Ti3SiC4 [P-43m]; GFN1-xTB (tight binding); mean atomic volume: 11.6 Å³ per atom
cubic PbSrTi2O6 [No. 225], under uniaxial strain of +2% in the [001] direction; r2SCAN; mean atomic volume: 12.2 Å³ per atom
tetragonal KLaRu2O6 [No. 123], under biaxial strain of -2% in the (100) plane; PBEsol; mean atomic volume: 11.6 Å³ per atom
monoclinic Li2AgF3 [No. 12]; PET-MAD-S 1.6 (machine-learned potential) (remark: doubtful: it relaxed to a cell whose proportions differ from the given one's by over 8%); mean atomic volume: 10.9 Å³ per atom
β-Sn3N4 [No. 176]; r2SCAN; mean atomic volume: 16.6 Å³ per atom
ZrMoN2 [P-6m2]; PBEsol; mean atomic volume: 10.7 Å³ per atom
cubic perovskite SnTiO3; MACE-MPA-0 (machine-learned potential); mean atomic volume: 12.3 Å³ per atom
trigonal InVCSn [No. 156], at a pressure of 2 GPa; MACE-MPA-0 (machine-learned potential); mean atomic volume: 19.2 Å³ per atom
In2SbP [P-4m2]; SevenNet-l3i5 (machine-learned potential); mean atomic volume: 31.4 Å³ per atom
hexagonal GaNbC2 [No. 186]; PBE; mean atomic volume: 13.9 Å³ per atom
tetragonal Ag2PdBr4 [No. 123]; RPBE; mean atomic volume: 30.0 Å³ per atom
cubic Li3Bi; PBEsol; mean atomic volume: 18.6 Å³ per atom
trigonal ordered Sc0.5Ga0.5N [No. 156], under biaxial strain of +1.5% in the (11-20) plane; PBEsol; mean atomic volume: 13.0 Å³ per atom
trigonal SnZr2Te6 [No. 164]; rev-vdW-DF2; mean atomic volume: 30.8 Å³ per atom
monoclinic In2Au2O3S3 [No. 5], under biaxial strain of +1% in the (100) plane; SevenNet-0 (machine-learned potential); mean atomic volume: 19.3 Å³ per atom
cubic Ca2AuAg [No. 225]; PBE; mean atomic volume: 24.9 Å³ per atom
cubic Na2WO4; PBEsol; mean atomic volume: 13.6 Å³ per atom; vs measured: volume = 13.59 Å³/atom (298 K, diffraction)
BaTi2HfO6 [P4/mmm], at 8 GPa; MACE-MPA-0 (machine-learned potential); mean atomic volume: 11.7 Å³ per atom
Sr2Ni2O5 [P4/mmm]; SevenNet-l3i5 (machine-learned potential); mean atomic volume: 12.8 Å³ per atom
cubic WO3, under uniaxial strain of -1.5% in the [001] direction; SevenNet-l3i5 (machine-learned potential); mean atomic volume: 14.2 Å³ per atom; vs measured: unstrained WO3 (P21/c): volume = 13.22 Å³/atom (diffraction)
orthorhombic BaPbTi2O6 [No. 25], under biaxial strain of -3% in the (001) plane; PBEsol; mean atomic volume: 13.0 Å³ per atom
tetragonal Pt2AlCu9 [No. 123]; PBEsol; mean atomic volume: 12.3 Å³ per atom
monoclinic ordered HfTa0.5Nb0.5C2 [No. 10]; PBE; mean atomic volume: 11.8 Å³ per atom
tetragonal perovskite SrRuO3 [No. 140], under uniaxial strain of -1.2% in the [110] direction; LDA; mean atomic volume: 11.5 Å³ per atom; vs measured: unstrained SrRuO3 (Pnma): volume = 12.08 Å³/atom (diffraction)
TiTaGe4 [F222]; PET-OMAD-S (machine-learned potential); mean atomic volume: 15.6 Å³ per atom
trigonal Pb2GeS3 [No. 164], under biaxial strain of -1.2% in the (0001) plane; PBEsol; mean atomic volume: 23.0 Å³ per atom
In3GaSe2S2 [P3m1], at 6 GPa; PET-MAD-S 1.6+D3(BJ) (machine-learned potential); mean atomic volume: 23.3 Å³ per atom
BaB6 [Pm-3m], -2.4% biaxial strain in the (110) plane; PBE+D3(BJ); mean atomic volume: 10.6 Å³ per atom; vs measured: unstrained BaB6 (Pm-3m): volume = 11.11 Å³/atom (diffraction)
monoclinic ordered Hf0.25Ti0.75Si [No. 11], under uniaxial strain of -2.25% in the [100] direction; MACE-MPA-0 (machine-learned potential); mean atomic volume: 15.2 Å³ per atom
InSbTe3 [Immm], at 4 GPa; LDA; mean atomic volume: 28.1 Å³ per atom
monoclinic Ta3PtSi4 [No. 6]; r2SCAN; mean atomic volume: 15.2 Å³ per atom
orthorhombic VTiSi2 [No. 65]; LDA; mean atomic volume: 13.1 Å³ per atom